α-SnO (space group P4/nmm) by r2SCAN+D3(BJ) (remark: doubtful: so small a gap may close between the k-points) => calculated bandgap energy 0.07 eV; vs experiment: band gap = 0.7 eV
BiSbSeTe₂, neutral Te-site vacancy (next to 3 Sb) in a sheet, cell size N_atoms = 35 by GGA-PBE => calculated largest energy gap near the Fermi level 0.423 eV, calculated E_LUMO − E_HOMO 0.423 eV